Computed values

ordered Ba0.8Sr0.2O (space group I4/m) (under +3.38% shear between [110] and [001]) was studied in DFT (PBEsol), where its static k value equals 91.5. Cs2MoOF5 (space group I4mm) (-1.2% (001) biaxial strain) was studied in PET-OMat-S+D3(BJ) (machine-learned potential) (remark: without LO-TO splitting), where its top zone-centre optical mode equals 847 cm⁻¹. InAlSe3 (space group Cc) was studied in DFT-LDA, where its electron band mass equals 0.14 m_0. TiVGe (space group Pmm2) was studied in SevenNet-0 (machine-learned potential) (remark: doubtful: it relaxed to a cell whose proportions differ from the given one's by over 8%), where its compression modulus equals 143 GPa. V6CN5 (space group Amm2) was studied in DFT (r2SCAN), where its near-Fermi-level density of states (DOS, window half-width ≈ 0.4 eV) equals 0.185 states/eV per atom. NiAs-type niobium monosulfide (space group P63/mmc) (-3% (10-10) biaxial strain) was studied in vdW-DF3-opt1, where its near-Fermi-level density of states (DOS, window half-width ≈ 0.2 eV) equals 0.599 states/eV per atom, its ⟨vF⟩ equals 5.526 10⁵ m/s, its total energy per atom referenced to zero strain equals 26.47 meV per atom and its average of the two in-plane principal stresses (tension taken as positive) equals -9.812 GPa. Within DFT (PBEsol), TaW3 (space group P4/mmm) is found to have a near-Fermi-level density of states (DOS, window half-width ≈ 0.2 eV) of 0.365 states/eV per atom and a ⟨vF⟩ of 7.878 10⁵ m/s. Within r2SCAN+D4, ordered MgTe0.5Se0.5 (space group P4/mmm) is found to have a highest Γ-point phonon frequency of the simulation cell of 247.7 cm⁻¹. Within hybrid DFT (HSE06), Li5AgH4At2 (space group C222) is found to have an electron band mass of 0.64 m_0. ferrous sulfide (space group P4/nmm) (uniaxial [100] strain of +2%) was studied in PBEsol+DMFT, where its largest screened d-shell local moment in the paramagnetic phase equals 0.241 Bohr magnetons, its maximum instantaneous local moment of a d shell equals 1.807 Bohr magnetons and its m*/m_band equals 1.441. Ga5N2PAs2 (space group Cm) was studied in PET-OMat-S (machine-learned potential) (remark: without LO-TO splitting), where its top zone-centre optical mode equals 528 cm⁻¹. Within DFT (r2SCAN), boron antimonide (space group R-3m) is found to have a near-Fermi-level density of states (DOS, window half-width ≈ 0.2 eV) of 0.040 states/eV per atom. Within DFT (r2SCAN), Ta2Nb3W (space group Cmmm) is found to have a near-Fermi-level density of states (DOS, window half-width ≈ 0.4 eV) of 1.159 states/eV per atom, a highest Γ-point phonon frequency of the simulation cell of 222.4 cm⁻¹ and a ΔH_mix relative to Nb5W (Cmmm) and Ta5W (Cmmm) of 1.496 meV per atom. Within hybrid DFT (HSE06), CaMg2Sb2O8 (space group P-3) (remark: doubtful) is found to have a directionally averaged hole effective mass (harmonic mean) of 5.598 m_0. Within r2SCAN+D3(BJ), Ag2SnBr6 (space group R-3) (external pressure of 4 GPa) is found to have a calculated smallest direct gap of 1.575 eV. ordered Hf0.5Zr0.5RhAs (space group R3m) was studied in PET-MAD-S 1.6+D3(BJ) (machine-learned potential), where its ΔEf equals -1.13 eV per atom. dimanganese boride (space group I4/mcm) (external pressure of 8 GPa) was studied in PET-OMat-S (machine-learned potential), where its lowest Γ-point phonon frequency excluding acoustic modes (imaginary reported as negative) equals 234.8 cm⁻¹. Within AM05, La2NiSi (space group R3m) (using the La2NiGa cell parameters) is found to have a near-Fermi-level density of states (DOS, window half-width ≈ 0.2 eV) of 0.690 states/eV per atom and a ⟨vF⟩ of 2.717 10⁵ m/s. ordered Zr0.5Ti0.5S2Br2 (space group C2) was studied in rVV10, where its directionally averaged hole effective mass (harmonic mean) equals 2.335 m_0, its Hill-averaged shear modulus GH equals 12.18 GPa, its Young's modulus (Voigt–Reuss–Hill average) equals 31.29 GPa, its highest Γ-point phonon frequency of the simulation cell equals 532.8 cm⁻¹, its ΔH_mix relative to ZrS2Br2 (C2/m) and TiS2Br2 (C2/m) equals 4.816 meV per atom and its Poisson's ratio νH in the Hill approximation equals 0.285. Within MACE-MPA-0 (machine-learned potential), TaTi2SiC4 (space group P3m1) (uniaxial [0001] strain of -0.8%) is found to have a lowest Γ-point phonon frequency excluding acoustic modes (imaginary reported as negative) of 75.09 cm⁻¹. Within hybrid DFT (HSE06), Pd7In (space group Fm-3m) is found to have a volume per atom of 15.4 Å^3/atom. AlB2-type HfB2 (space group P6/mmm) was studied in PET-OMAD-S (machine-learned potential), where its volume per atom equals 9.8 Å^3/atom. Experimentally, it has a volume of 9.90 Å³/atom (diffraction). silver aluminum oxide (space group Pna21) (under +2.4% shear between [001] and [010]) was studied in DFT (r2SCAN), where its static k value equals 8.8. Within hybrid DFT (HSE06), HfMo3 (space group P4/mmm) is found to have a Debye characteristic temperature from elastic data of 308.8 K. Co4SiGe (space group Imma) (on the lattice of Pd4SiGe) was studied in DFT (PBEsol), where its near-Fermi-level density of states (DOS, window half-width ≈ 0.4 eV) equals 1.285 states/eV per atom, its spin polarization ratio near the Fermi energy equals -64.64 % and its largest atomic spin magnetic moment equals 1.548 Bohr magnetons. TiTaRuAl3 (space group Amm2) was studied in DFT (r2SCAN), where its near-Fermi-level density of states (DOS, window half-width ≈ 0.2 eV) equals 0.607 states/eV per atom, its direction-averaged ωp equals 4.362 eV and its mean ρ0 × λ over crystal directions equals 12.13 10⁻¹⁶ Ω m². ordered Zr2NTe0.5Se0.5 (space group P-6m2) was studied in N12, where its ΔEf equals -1.32 eV per atom. Within DFT (r2SCAN), ordered Mg2Sn0.5Si0.5O4 (space group I-4) is found to have a ΔEf of -2.64 eV per atom. KLi2AsBr6 (space group R-3) was studied in DFT (PBEsol), where its electron band mass equals 0.78 m_0. Within DFT (r2SCAN), Ra2LaPO6 (space group Fm-3m) is found to have a Debye characteristic temperature from elastic data of 405.0 K. Within revTPSS, Nb4VGe (space group Amm2) (remark: doubtful: it includes the strain energy of another functional's geometry) is found to have a ΔH_mix relative to V5Ge (Cmmm) and Nb5Ge (Cmmm) of 30.55 meV per atom. zinc-blende MgSe (space group F-43m) (+2.25% biaxial strain in the (111) plane, other dimensions held) was studied in hybrid DFT (HSE06) (remark: without LO-TO splitting), where its top zone-centre optical mode equals 256 cm⁻¹.